Crystal & Space group & Case & Functional & Remark & Result & lab value \\
\hline
Hf2SnS4Te2 & P3m1 & -0.8% biaxial strain in the (0001) plane & rev-vdW-DF2 & - & density of states within about 0.2 eV of the Fermi energy 0.312 states/eV per atom; energy relative to the unstrained structure 1.528 meV/atom; mean biaxial stress (tension positive) -0.903 GPa & - \\
LaAgN & P4/nmm, tetragonal & - & GGA-PBEsol & - & average volume per atom 22.2 Å3/atom & - \\
Sn$_2$BiSbTe$_5$ & P1, triclinic & - & GGA-PBEsol & - & average volume per atom 33.0 Å3/atom & - \\
HfTa & Pm$\bar{3}$m, cubic & (001) plane strained biaxially by -1.5% & r²SCAN & without LO-TO splitting & top zone-centre optical mode 141 cm⁻¹ & - \\
Ta$_6$S & P$\bar{1}$, triclinic & - & r²SCAN & - & density of states within about 0.4 eV of the Fermi energy 0.576 states/eV per atom; Hill shear modulus 81.38 GPa; Young's modulus (Voigt–Reuss–Hill average) 215.8 GPa; Poisson's ratio (Voigt–Reuss–Hill average) 0.326; v$_L$ (polycrystal) 4.557 km s⁻¹; polycrystalline transverse sound velocity 2.316 km s⁻¹ & - \\
silver phosphate & P$\bar{4}$3m, cubic & - & WC & - & density of states within about 0.2 eV of the Fermi energy 0.105 states/eV per atom & - \\
Li$_2$CdSiS$_4$ & I$\bar{4}$2m, tetragonal & - & GGA-PBEsol & - & density 2.913 g cm⁻³; average nearest-neighbor distance 2.251 Å; lattice parameter along the a axis 5.430 Å; mean bond length between the Li site and its 4 nearest neighbours 2.391 Å & Li2CdSiS4 (orthorhombic, Pmn21): density = 2.88 g/cm³ (X-ray density) \\
Ag12In3Sn & P4/mmm & - & TM & - & formation energy -0.08 eV/atom & - \\
RbLiSiF6 & P312 & - & HSE & - & m$_e$* 0.64 m_e & - \\
SrCa$_2$PbTe$_4$ & P2/m, monoclinic & - & SevenNet-l3i5 (machine-learned potential) & - & average volume per atom 35.2 Å3/atom & - \\
barium molybdate & I4$_1$/amd, tetragonal & - & PET-MAD-S 1.6 (machine-learned potential) & - & compression modulus 58 GPa & BaMoO4 (scheelite, I41/a): bulk modulus = 56 GPa (high-pressure synchrotron powder X-ray diffraction) \\
Au$_3$Pd$_7$ & C2/m, monoclinic & - & r²SCAN & - & mean bond length between the Pd site and its 12 nearest neighbours 2.808 Å & - \\
Ge$_2$STe & R3m, rhombohedral & (0001) plane strained biaxially by +1.5% & optB88-vdW & - & energy relative to the unstrained structure 2.994 meV/atom; mean biaxial stress (tension positive) 1.237 GPa & - \\
C$_4$N$_5$Te$_3$ & P$\bar{1}$, triclinic & pressurized to 4.5 GPa & MS-PBEl & - & density of states within about 0.4 eV of the Fermi energy 0.179 states/eV per atom & - \\
WMoNi$_2$ & P4/mmm, tetragonal & in the WMoRu$_2$ lattice & HSE & - & computed band gap 0.00 eV & - \\
GdLa6Se8 & #225 & -3.6% biaxial strain in the (001) plane & PET-OMat-S (machine-learned potential) & - & average volume per atom 28.1 Å3/atom & - \\
CaMnF$_6$ & P312, trigonal & - & revPBE0 & - & maximum site-projected spin moment 2.890 μ_B; ΔE (vs. R$\bar{3}$ phase) 24.31 meV/atom & - \\
Sr$_2$AuGa & Amm2, orthorhombic & - & mBEEF & - & average volume per atom 31.2 Å3/atom & - \\
GeO2 & C2/m & - & SevenNet-0 (machine-learned potential) & - & average volume per atom 22.2 Å3/atom & GeO2 (P42/mnm): volume = 9.26 Å³/atom (diffraction) \\
niobium pentoxide & Pmma, orthorhombic & (001) plane strained biaxially by +1% & r²SCAN & - & orientationally averaged effective hole mass (harmonic average) 1.776 m_e; energy relative to the unstrained structure 3.132 meV/atom; mean biaxial stress (tension positive) 4.315 GPa & - \\
BAl6P6Sb & R3m & - & PET-OMAD-S (machine-learned potential) & - & Hill shear modulus 37.37 GPa; Young's modulus (Voigt–Reuss–Hill average) 97.15 GPa; elastic stiffness constant C$_{11}$ 126.7 GPa; elastic stiffness constant C$_{12}$ 58.58 GPa; elastic stiffness constant C$_{13}$ 47.50 GPa; elastic stiffness constant C$_{33}$ 170.8 GPa & - \\
GaAl$_6$Sb$_4$As$_3$ & R3m, rhombohedral & - & r²SCAN & - & computed band gap 0.68 eV & - \\
Ag$_5$Al$_2$ & I4/mmm, tetragonal & - & r²SCAN+SOC & - & density of states within about 0.2 eV of the Fermi energy 0.226 states/eV per atom & - \\
CuAuBi$_2$Te$_6$ & Cm, monoclinic & [001] axis strained uniaxially by +1.6% & r²SCAN & - & energy relative to the unstrained structure 1.309 meV/atom; applied uniaxial stress (σ > 0 for tension) 0.759 GPa & - \\
Y$_3$Au & Cmcm, orthorhombic & - & r²SCAN & - & density 6.698 g cm⁻³; average nearest-neighbor distance 2.986 Å; lattice parameter along the a axis 3.733 Å; lattice constant b 12.65 Å; cell parameter along the c axis 9.738 Å; mean bond length between the Au site and its 6 nearest neighbours 2.990 Å & - \\
WMo$_4$Ni & P3m1, trigonal & - & SevenNet-0 (machine-learned potential) & without LO-TO splitting & top zone-centre optical mode 220 cm⁻¹ & - \\
VIrGe & P$\bar{4}$2m, tetragonal & - & GAM & - & density of states within about 0.4 eV of the Fermi energy 0.592 states/eV per atom & - \\
Sc4RuCo & I422 & at 4 GPa & HSE & - & average volume per atom 18.5 Å3/atom & - \\
Al$_5$As$_4$Sb & I$\bar{4}$, tetragonal & - & MS2 & - & orientationally averaged effective hole mass (harmonic average) 0.278 m_e & - \\
Ru$_2$Ni$_3$Ag$_3$ & Pmm2, orthorhombic & - & HSE & - & magnetization M 0.87 Bohr magnetons per atom & - \\
KRuS3 & R-3m & - & r²SCAN & - & density 3.423 g cm⁻³; average nearest-neighbor distance 2.515 Å; lattice parameter along the a axis 6.340 Å; cell parameter along the c axis 19.77 Å; mean bond length between the K site and its 7 nearest neighbours 3.294 Å & - \\
La2CdPtO6 & R-3 & - & GW (G0W0@r²SCAN) & - & computed band gap 3.45 eV & - \\